Computed values

Crystal	Symmetry	System	Theory	Result	expt.
HfCo₃B	P4/mbm	-	r²SCAN	V/N 11.2 Å³ per atom	-
UNiGa₅	P4/mmm	-	r²SCAN	net spin moment 0.00 Bohr magnetons per atom	-
Sr3La2I12	P6/m	-	r2SCAN+rVV10	net spin moment 0.00 Bohr magnetons per atom	-
germanium(II) iodide	P4₁2₁2	-	r²SCAN	V/N 39.4 Å³ per atom	GeI2 (P-6m2): volume = 32.94 Å³/atom (diffraction)
KCoMnF7	C2/c	-	r2SCAN+U	formation energy from the elements -2.62 eV per atom	-
BaBiO(BO3)	C2/m	-	r²SCAN	formation energy from the elements -2.32 eV per atom	-
Sr2CoAl2O7	P-421m	-	r²SCAN	V/N 14.1 Å³ per atom	-
RbY₃Te₅	C2/m	-	r2SCAN+rVV10	formation energy from the elements -1.66 eV per atom	-
Pd₃Sn₇Sb₂	P3m1	ISPIN = 1	r²SCAN	formation energy from the elements -0.22 eV per atom	-
La₂Rh₂CdH₅	P4/mbm	-	r2SCAN+D4	formation energy from the elements -0.52 eV per atom	-
SrLaCoFeO6	R3	-	r2SCAN+U	V/N 11.4 Å³ per atom	-
Na₂Hf(OH)₆	R3̄	-	r2SCAN+rVV10	area-normalized exfoliation energy 32.2 meV/Å^2; IP of the freestanding monolayer 5.89 eV; 2D magnetization M2D of a freestanding layer 0 μB per nm²; calculated difference between the minimum direct gap and the fundamental band gap of the freestanding monolayer 0.00 eV; calculated band gap increase from bulk to freestanding monolayer -0.38 eV	-
K₃Ca₂Y₃Se₈	Pm	-	an optimally tuned hybrid with spin-orbit coupling	calculated energy band gap 2.87 eV	-
Tl₂MgO₄	Fd3̄m	-	HSE	calculated direct band gap 1.70 eV	-
Li₂MnOSe	P4₂/mmc	-	r²SCAN	calculated direct band gap 1.57 eV	-
RaTiO₃	P6₃/mmc	-	r²SCAN	V/N 15.5 Å³ per atom	-